Simulation summary

crystal  space group  case  expt.  theory  remark  result
Sr2SnO4  Cmce  -  -  DFT-PBEsol  without LO-TO splitting  top optical phonon 733 cm-1
CuAl2  Cmcm, No. 63  -  CuAl2 (I4/mcm): volume 14.96 Å³/atom (diffraction)  DFT-PBEsol  -  volume 14.2 Å³/atom
SrO2  C2/c, No. 15  -  SrO2 (I4/mmm): volume 13.76 Å³/atom (diffraction)  DFT-r2SCAN  -  volume 15.1 Å³/atom
Ag2ZnSn  Cmmm  -  -  DFT-HSE06  doubtful: it relaxed to a cell whose proportions differ from the given one's by over 8%  energy of formation 0.07 eV/atom
Zn8SeTe7  P3m1  -3% biaxial strain in the (10-10) plane, other dimensions held  -  PET-OMAD-S (machine-learned potential)  without LO-TO splitting  top optical phonon 238 cm-1
KLaPbF6  P3, No. 143  -  -  r2SCAN+rVV10  doubtful  volume 15.2 Å³/atom
HfAlSe  P4/nmm, No. 129  -  -  HISS  -  lowest optical phonon at the zone centre (negative if imaginary) 88.06 cm⁻¹
Li2Sc2STe3  C2  -  -  DFT-r2SCAN  -  lowest optical phonon at the zone centre (negative if imaginary) 52.05 cm⁻¹; mean electronic relative permittivity 5.278; long-wavelength refractive index (mean over directions) 2.297